First-principles data

Cu1 In1 Mg1 Te3 (space group Cm) (at 300 K) was studied in r2SCAN+rVV10, where its a-axis phonon thermal conductivity κph equals 5.7 W/(m K), its κph ∥ b equals 7.2 W/(m K) and its lattice thermal conductivity along [001] equals 5.5 W/(m K).

N4 P2 Sn1 (space group Cmm2) (at 300 K) was studied in r²SCAN, where its κ_lat equals 13 W/(m K), its kL (no isotope scattering) equals 13 W/(m K), its κL at 100 nm grain size equals 4.3 W/(m K), its phonon thermal diffusivity Dph equals 7.1 mm²/s, its CV/V equals 1.80 MJ/(m³ K) and its mode-heat-capacity-weighted average anharmonic linewidth as a percentage of frequency equals 0.67.

When TmNiSb (F-43m) is measured, the thermal conductivity is 4.4 W/(m K) (295 K, measured total). half-Heusler TmNiSb (at 300 K) was studied in r²SCAN, where its κ_lat equals 11 W/(m K), its kL (no isotope scattering) equals 11 W/(m K), its κL at 100 nm grain size equals 7.0 W/(m K), its phonon thermal diffusivity Dph equals 5.5 mm²/s, its CV/V equals 1.96 MJ/(m³ K) and its mode-heat-capacity-weighted average anharmonic linewidth as a percentage of frequency equals 0.88.

Mg1 O3 Pb1 (space group R3c) (at 300 K) was studied in r²SCAN, where its a-axis phonon thermal conductivity κph equals 10 W/(m K), its κph ∥ b equals 10 W/(m K) and its lattice thermal conductivity along [001] equals 12 W/(m K).

Within r2SCAN+U, MgCo2O4 (space group Fd-3m) (at 300 K) is found to have a κ_lat of 69 W/(m K), a kL (no isotope scattering) of 70 W/(m K), a κL at 100 nm grain size of 25 W/(m K), a phonon thermal diffusivity Dph of 23 mm²/s, a CV/V of 2.95 MJ/(m³ K) and a mode-heat-capacity-weighted average anharmonic linewidth as a percentage of frequency of 0.38.

Within r2SCAN+U, heterosite iron phosphate (at 600 K) is found to have an a-axis phonon thermal conductivity κph of 4.0 W/(m K), a κph ∥ b of 3.9 W/(m K) and a lattice thermal conductivity along [001] of 4.4 W/(m K).

Within r2SCAN+rVV10, Al1 Ga4 Sb5 (space group R3m) (at 600 K) is found to have a κ_lat of 13 W/(m K), a kL (no isotope scattering) of 13 W/(m K), a κL at 100 nm grain size of 5.4 W/(m K), a phonon thermal diffusivity Dph of 9.1 mm²/s, a CV/V of 1.43 MJ/(m³ K) and a mode-heat-capacity-weighted average anharmonic linewidth as a percentage of frequency of 1.2.

Within r2SCAN+rVV10, F2 Nb1 S2 (space group P-1) (at 600 K) is found to have a κ_lat of 6.1 W/(m K), a kL (no isotope scattering) of 6.1 W/(m K), a κL at 100 nm grain size of 4.3 W/(m K), a phonon thermal diffusivity Dph of 2.6 mm²/s, a CV/V of 2.38 MJ/(m³ K) and a mode-heat-capacity-weighted average anharmonic linewidth as a percentage of frequency of 2.7.

V2OF4 (space group C2/c) (at 300 K) was studied in r2SCAN+U, where its κ_lat equals 8.4 W/(m K), its kL (no isotope scattering) equals 8.4 W/(m K), its κL at 100 nm grain size equals 5.9 W/(m K), its phonon thermal diffusivity Dph equals 2.9 mm²/s, its CV/V equals 2.87 MJ/(m³ K) and its mode-heat-capacity-weighted average anharmonic linewidth as a percentage of frequency equals 1.6.

ilmenite-type zinc metastannate (at 600 K) was studied in r²SCAN, where its a-axis phonon thermal conductivity κph equals 3.7 W/(m K), its κph ∥ b equals 3.7 W/(m K) and its lattice thermal conductivity along [001] equals 2.9 W/(m K).

Within r2SCAN+rVV10, InTe (space group R-3m) (at 600 K) is found to have a κ_lat of 2.1 W/(m K), a kL (no isotope scattering) of 2.1 W/(m K), a κL at 100 nm grain size of 1.4 W/(m K), a phonon thermal diffusivity Dph of 1.8 mm²/s, a CV/V of 1.15 MJ/(m³ K) and a mode-heat-capacity-weighted average anharmonic linewidth as a percentage of frequency of 3.0.

In experiments on In0.25Ga0.75N (alloy, P63mc), the thermal conductivity is 2.8 W/(m K) (film, 608 nm, 295 K, time-domain thermoreflectance). Ga3 In1 N4 (space group Cm) (at 300 K) was studied in r²SCAN, where its κ_lat equals 79 W/(m K), its kL (no isotope scattering) equals 86 W/(m K), its κL at 100 nm grain size equals 26 W/(m K), its phonon thermal diffusivity Dph equals 33 mm²/s, its CV/V equals 2.43 MJ/(m³ K) and its mode-heat-capacity-weighted average anharmonic linewidth as a percentage of frequency equals 0.28.

infinite-layer SrFeO2 (space group P4/mmm) (at 600 K) was studied in r2SCAN+U, where its a-axis phonon thermal conductivity κph equals 4.3 W/(m K), its κph ∥ b equals 4.3 W/(m K) and its lattice thermal conductivity along [001] equals 2.3 W/(m K).

F6 Pt1 Zn1 (space group P-31c) (at 600 K) was studied in r²SCAN, where its κ_lat equals 2.7 W/(m K), its kL (no isotope scattering) equals 2.7 W/(m K), its κL at 100 nm grain size equals 2.3 W/(m K), its phonon thermal diffusivity Dph equals 0.82 mm²/s, its CV/V equals 3.23 MJ/(m³ K) and its mode-heat-capacity-weighted average anharmonic linewidth as a percentage of frequency equals 5.9.

Within r²SCAN, Ba1 Ge1 N4 Y2 (space group Cmcm) (at 600 K) is found to have a κ_lat of 3.7 W/(m K), a kL (no isotope scattering) of 3.7 W/(m K), a κL at 100 nm grain size of 2.8 W/(m K), a phonon thermal diffusivity Dph of 1.5 mm²/s, a CV/V of 2.52 MJ/(m³ K) and a mode-heat-capacity-weighted average anharmonic linewidth as a percentage of frequency of 3.9.

Ba2 Fe2 Li1 N3 (space group C2/c) (at 300 K) was studied in r²SCAN, where its κ_lat equals 3.3 W/(m K), its kL (no isotope scattering) equals 3.4 W/(m K), its κL at 100 nm grain size equals 2.4 W/(m K), its phonon thermal diffusivity Dph equals 1.7 mm²/s, its CV/V equals 2.00 MJ/(m³ K) and its mode-heat-capacity-weighted average anharmonic linewidth as a percentage of frequency equals 2.0.

In the lab, MnTe (P63/mmc) shows a thermal conductivity of 0.013 W/(cm K) (298 K, stoichiometric). manganese telluride (MnTe) (space group F-43m) (at 300 K) was studied in r2SCAN+rVV10, where its κ_lat equals 9.2 W/(m K), its kL (no isotope scattering) equals 9.5 W/(m K), its κL at 100 nm grain size equals 3.4 W/(m K), its phonon thermal diffusivity Dph equals 7.1 mm²/s, its CV/V equals 1.29 MJ/(m³ K) and its mode-heat-capacity-weighted average anharmonic linewidth as a percentage of frequency equals 1.4.

β-copper(II) orthovanadate (at 300 K) was studied in r²SCAN, where its a-axis phonon thermal conductivity κph equals 7.1 W/(m K), its κph ∥ b equals 7.5 W/(m K) and its lattice thermal conductivity along [001] equals 4.2 W/(m K).

Cl1 Lu1 Mo1 O4 (space group P-1) (at 300 K) was studied in r²SCAN, where its κ_lat equals 2.7 W/(m K), its kL (no isotope scattering) equals 2.8 W/(m K), its κL at 100 nm grain size equals 2.1 W/(m K), its phonon thermal diffusivity Dph equals 1.4 mm²/s, its CV/V equals 1.95 MJ/(m³ K) and its mode-heat-capacity-weighted average anharmonic linewidth as a percentage of frequency equals 2.8.

BaTb2NiO5 (space group Immm) (at 300 K) was studied in r2SCAN+U, where its a-axis phonon thermal conductivity κph equals 4.1 W/(m K), its κph ∥ b equals 3.3 W/(m K) and its lattice thermal conductivity along [001] equals 2.6 W/(m K).

AuRhO2 (space group P63/mmc) (at 600 K) was studied in r²SCAN, where its a-axis phonon thermal conductivity κph equals 32 W/(m K), its κph ∥ b equals 32 W/(m K) and its lattice thermal conductivity along [001] equals 24 W/(m K).

Lu2 O6 W1 (space group P2/c) (at 600 K) was studied in r²SCAN, where its a-axis phonon thermal conductivity κph equals 2.8 W/(m K), its κph ∥ b equals 3.0 W/(m K) and its lattice thermal conductivity along [001] equals 2.7 W/(m K).

Within r²SCAN, BaHf(BO3)2 (space group R-3c) (at 300 K) is found to have a κ_lat of 2.0 W/(m K), a kL (no isotope scattering) of 2.0 W/(m K), a κL at 100 nm grain size of 1.8 W/(m K), a phonon thermal diffusivity Dph of 0.96 mm²/s, a CV/V of 2.09 MJ/(m³ K) and a mode-heat-capacity-weighted average anharmonic linewidth as a percentage of frequency of 3.6.

Within r2SCAN+U, Al1 Cr1 O6 Sn1 (space group P4_2nm) (at 300 K) is found to have an a-axis phonon thermal conductivity κph of 9.7 W/(m K), a κph ∥ b of 9.7 W/(m K) and a lattice thermal conductivity along [001] of 11 W/(m K).